Computed values

## Co₉NbTaTi (P4mm, #99), +1.6% equibiaxial strain in (001)
PET-OMAD-S (machine-learned potential) results
strain energy Es: 5.685 meV atom⁻¹
average of the two in-plane principal stresses (tension taken as positive): 5.032 GPa

## ZnCdCl₄ (C2/m, #12)
PBEsol+D3(BJ) results
theoretical energy gap: 3.76 eV

## cubic perovskite MoSrO₃, lattice fixed to that of BaMoO₃
PBE results
theoretical energy gap: 0.00 eV

## LiF (Fm-3m, #225), +1% equibiaxial strain in (001)
RPBE+D3 results
softest optical mode frequency at q = 0 (negative if unstable): 218.7 cm⁻¹
one-third of the trace of the high-frequency dielectric tensor: 1.990
static refractive index n(0) averaged over directions: 1.411
ne − no: -0.004
experiment: unstrained LiF (Fm-3m): refractive index 1.445 (single crystal, at 193.5 nm); unstrained LiF (cubic, Fm-3m): electronic permittivity 1.9

## Cr₂MnO₄ (F-43m, #216), -2% equibiaxial strain in (001)
r2SCAN results
total magnetic moment per atom: 0.86 μB/atom
experiment: unstrained Cr2MnO4 (spinel, Fd-3m): saturation moment per atom 0.171 μB (net moment below Curie temperature, conical spiral structure)

## CuNiMn₂ (R3m, #160)
PBEsol results
E_f: 0.05 eV per atom

## Sn₂MgO₃, 2D slab, +4% uniaxial strain along the shortest lattice vector
r2SCAN results
theoretical energy gap: 2.72 eV

## GeSi3O8 (Immm)
PBE results
shear modulus (VRH average): 174.8 GPa
Young's modulus E in the Hill approximation: 425.4 GPa

## Zn₇S₄Se₃ (R3m, #160)
PBEsol+D3(BJ) results
E_f: -0.74 eV per atom

## MoW₂Si₆ (C222, #21), -1% equibiaxial strain in (001)
r2SCAN results
remark: doubtful: the gap is so narrow that the bands may be crossed or inverted
theoretical smallest valence-to-conduction band gap at the same k-point: 0.769 eV

## NiFeB₂ (Imma, #74), +1.5% equibiaxial strain in (001)
PBE results
electronic density of states near the Fermi level (within about 0.2 eV): 0.408 states/eV per atom
spin polarisation of the electronic states near the Fermi level: -46.85 %
largest on-site spin moment: 0.893 Bohr magnetons

## monoclinic Ga2S3 (Cc)
LDA results
lattice parameter along the a axis: 10.93 Å
lattice constant b: 6.295 Å
c-axis lattice parameter: 6.937 Å
calculated density: 3.826 g/cc
average nearest-neighbour interatomic distance: 2.232 Å
β (conventional cell): 121.0 deg
experiment: a = 11.117 Å (monoclinic ordered metal-deficient zinc blende, Cc setting, powder XRD, on the paper's own axes), density 3.7 g/cm³ (monoclinic, 298 K)

## SnGeO₄ (Cmmm, #65), uniaxial ε_[100] = +1.6%, ε⊥ = 0
PBE results
average nearest-neighbour interatomic distance: 1.970 Å
shortest Sn nearest-neighbour distance: 2.066 Å
longest Sn–X distance (X = first-shell neighbor): 2.111 Å

## NbTaK₂O₆ (Pm, #6)
HSE06@PBE results
theoretical energy gap: 3.82 eV
experiment: KTa0.5Nb0.5O3 (alloy): band gap 3.6 eV

## NiAg (Pm-3m)
rev-vdW-DF2 results
⟨vF⟩: 2.376 10⁵ m/s
largest on-site spin moment: 0.237 Bohr magnetons

## Ruddlesden-Popper ZrBa₂O₄
optB88-vdW results
K0: 111 GPa

## beta-cristobalite SiO₂ (Fd-3m, #227)
HSEsol results
theoretical smallest valence-to-conduction band gap at the same k-point: 7.172 eV
experiment: SiO2 (P42/mnm): optical gap 8.75 eV (single crystal, 290 K, optical absorption threshold)

## Ga3AlP2As2 (Amm2), +2.4% uniaxial strain along [010]
PBE results
theoretical energy gap: 0.88 eV

## SnGeHf2O6, sheet, +0.5% biaxial strain in its plane
SCAN results
remark: doubtful
valence band maximum below the vacuum level: 6.21 eV

## Sn₂Si₃C₂Ge₃ (R3m, #160), -1.2% equibiaxial strain in (0001)
SevenNet-l3i5 (machine-learned potential) results
remark: doubtful: it relaxed to a cell whose proportions differ from the given one's by over 8%
strain energy Es: 0.753 meV atom⁻¹
average of the two in-plane principal stresses (tension taken as positive): -0.546 GPa

## K₂TeOF₄ (Cmcm, #63), under 10 GPa
r2SCAN results
longest F–X distance (X = first-shell neighbor): 2.039 Å
relative volume variation: -19.51 %

## GaBaLiF₆ (P-31c, #163), +0.5% uniaxial strain parallel to [0001]
PBE results
strain energy Es: 0.022 meV atom⁻¹
axial stress under uniaxial loading (tensile positive): 0.290 GPa

## CoMn₆Mo (P-6m2, #187)
MACE-MPA-0 (machine-learned potential) results
remark: without LO-TO splitting
top zone-centre optical mode: 187 cm⁻¹

## Ba₂PCl (R-3m, #166), uniaxial ε_[1-100] = +4.5%, ε⊥ = 0
GLLB-SC results
theoretical energy gap: 2.60 eV

## CuPt-ordered GaInSb₂
PBE results
average volume per atom: 33.3 Å³/atom

## Fe3C4 (Fd-3m)
PBE results
total magnetic moment per atom: 0.44 μB/atom

## Zn₈CdMgO₁₀ (P3m1, #156), -1% uniaxial strain parallel to [1-100]
PBEsol results
remark: doubtful: the gap is so narrow that the bands may be inverted
hole eff. mass (directional harmonic avg.): 0.728 mₑ

## WTiSi₄ (Amm2, #38)
PET-MAD-S 1.6 (machine-learned potential) results
E_f: -0.24 eV per atom

## Co₈Nb₃Ta (R3m, #160)
PET-OMat-S (machine-learned potential) results
average volume per atom: 12.6 Å³/atom

## AgRu₂Rh (P3m1, #156)
PET-OMat-S (machine-learned potential) results
second-order elastic constant C44: 59.86 GPa
ν_VRH: 0.297
speed of sound (longitudinal, polycrystalline): 5.219 km/s
speed of sound (shear waves, polycrystal): 2.807 km/s
Debye temperature ΘD from the average sound velocity: 379.8 K

## ZnSiN₂ (R3m, #160), +1.6% equibiaxial strain in (0001)
PBE results
softest optical mode frequency at q = 0 (negative if unstable): 166.3 cm⁻¹

## HfSiC2 (P63mc)
PBE results
hole eff. mass (directional harmonic avg.): 1.351 mₑ